PET-MAD-S 1.6 (machine-learned potential) predicts that hexagonal PbIr (P6$_3$/mmc) has a volume of 21.1 Å³ per atom. Experimentally, it has a volume of 19.21 Å³/atom (diffraction).
HSE06 hybrid DFT gives rhombohedral In$_2$CdSiO$_6$ (R3) (R3 atomic arrangement with 62% mixed pairs) a volume of 11.1 Å³ per atom.
PET-OMAD-S (machine-learned potential) predicts that tetragonal Ga$_2$Cu$_6$Ca (P4/mmm) has a volume of 14.6 Å³ per atom.
SevenNet-l3i5 (machine-learned potential) gives rhombohedral Lu$_2$NO (R$\bar{3}$m) a volume of 13.0 Å³ per atom.